compound; symmetry; system; functional; remark; result; lab value
rhombohedral NbLaBa₂O₆; R3̄, rhombohedral; ε_biax = +0.8% in the (0001) plane; r2SCAN; -; "lattice constant a 6.208 Å; lattice constant c 14.68 Å; density 6.126 g/cm³; mean distance to the nearest neighbour 2.193 Å; shortest distance from Nb to its first shell of neighbours 2.009 Å; longest distance from Nb to its first shell of neighbours 2.009 Å"; -
rhombohedral K₃SbTe₃; R3m, rhombohedral; -; PBEsol; doubtful; static permittivity 9.7; -
tetragonal In₃Y₂La; P4/mmm, tetragonal; -; vdW-DF3-opt1; -; energy of formation -0.56 eV/atom; -
trigonal Al₅GaSbAs₅; P3m1, trigonal; ε_biax = -3% in the (0001) plane; WC; -; "energy relative to the unstrained cell 21.71 meV/atom; mean in-plane stress, positive in tension -5.018 GPa"; -
NiAlIn; F-43m; -; LDA; doubtful; density of states within about 0.4 eV of the Fermi level 0.382 states/eV per atom; -
tetragonal Ti₂SiGeO₈; I4̄m2, tetragonal; -; r2SCAN; without LO-TO splitting; top optical phonon 980 cm-1; -
orthorhombic SnO; Pmn2₁, orthorhombic; -; r2SCAN+rVV10; doubtful; lattice constant c 3.996 Å; -
chalcopyrite CuBSe₂; -; ε_biax = +0.5% in the (001) plane; PBEsol; -; calculated smallest direct gap 1.308 eV; -
Zr2CdZn6; P6/mmm; -; HSE06; -; density of states within about 0.2 eV of the Fermi level 0.380 states/eV per atom; -
tetragonal ordered BeS₀.₅Se₀.₅; I4̄2d, tetragonal; uniaxial [100] strain of +0.8%; vdW-DF3-opt1; -; calculated smallest direct gap 2.796 eV; -
tetragonal SnCGe₂; P4̄m2, tetragonal; -; LDA; doubtful; density of states within about 0.2 eV of the Fermi level 0.370 states/eV per atom; -
MnOsAl; P4/nmm; -; optB88-vdW; -; density of states within about 0.2 eV of the Fermi level 0.890 states/eV per atom; -
tetragonal InY₂CaS; P4/mmm, tetragonal; -; SevenNet-0 (machine-learned potential); -; lowest optical phonon at the zone centre (negative if imaginary) 51.16 cm⁻¹; -
triclinic In₂Na₂SiGe₃O₁₂; P1, triclinic; -; SevenNet-0 (machine-learned potential); -; volume 12.9 Å³/atom; -
rhombohedral NiSrBr₆; R3̄m, rhombohedral; -; HSE06; "doubtful: it relaxed to a cell whose proportions differ from the given one's by over 8%; without LO-TO splitting"; top optical phonon 286 cm-1; -
monoclinic AuKRbAs; P2₁/m, monoclinic; -; r2SCAN; without LO-TO splitting; top optical phonon 207 cm-1; -
hexagonal FeMn₅; P6̄2m, hexagonal; sheared by +3.38% between the [112̄0] and [11̄00] axes; optB88-vdW; -; density of states within about 0.2 eV of the Fermi level 1.299 states/eV per atom; -
orthorhombic Pd₅Os; Cmmm, orthorhombic; -; HSE06; -; calculated band gap 0.00 eV; -
ZnS; Pmmn; -; PET-OMat-S (machine-learned potential); -; volume 22.1 Å³/atom; ZnS (16-layer polytype, P63mc): volume = 19.78 Å³/atom (diffraction)
orthorhombic Sn₂Pb₂Se₂STe; Pmmm, orthorhombic; -; LDA; -; calculated band gap 0.00 eV; -
orthorhombic Fe₂RuIrSr₂Ge₄; C222, orthorhombic; -; PBEsol+DMFT; -; "largest lasting moment of a d shell in the paramagnet 1.069 μB; largest instantaneous moment of a d shell 1.984 μB; mass enhancement of the quasiparticles 2.015"; -
trigonal GaBNP; P3m1, trigonal; under 4 GPa; vdW-DF-cx; -; volume 11.5 Å³/atom; -
NbMo6; R-3m; -; HSE06; without LO-TO splitting; top optical phonon 249 cm-1; -
orthorhombic Al₂STe₂; Imm2, orthorhombic; -; MS2; -; calculated band gap 2.77 eV; -
BaFeSO6; P312; -; TASK; -; net moment 0.22 μB/atom; -
Sc2SSe2; R-3m; -; DD-RSH-CAM; -; calculated band gap 2.20 eV; -
orthorhombic SeO₂; Fdd2, orthorhombic; -; PBEsol; -; lowest optical phonon at the zone centre (negative if imaginary) 23.90 cm⁻¹; -
rhombohedral ZnMgSeTe; R3m, rhombohedral; +1.6% biaxial strain parallel to (0001), zero out-of-plane strain; GLLB-SC; -; calculated band gap 2.66 eV; -
hexagonal diamond Si; P6₃/mmc, hexagonal; sheared by +3% between the [11̄00] and [0001] axes; PET-MAD-S 1.6 (machine-learned potential); without LO-TO splitting; top optical phonon 509 cm-1; unstrained Si (4-layer polytype, P63/mmc): highest zone-centre phonon = 516 cm⁻¹ (powder, Raman at room temperature)
hexagonal TeAsCl; P6₃mc, hexagonal; -; rVV10; without LO-TO splitting; top optical phonon 245 cm-1; -
orthorhombic Al₃Ca₂; Immm, orthorhombic; -; HISS; -; density of states within about 0.2 eV of the Fermi level 0.448 states/eV per atom; -
tetragonal ScLiK₂Br₆; I4/m, tetragonal; -; PBEsol; -; "mean electronic relative permittivity 3.600; long-wavelength refractive index (mean over directions) 1.897; birefringence (extraordinary less ordinary index) -0.008"; -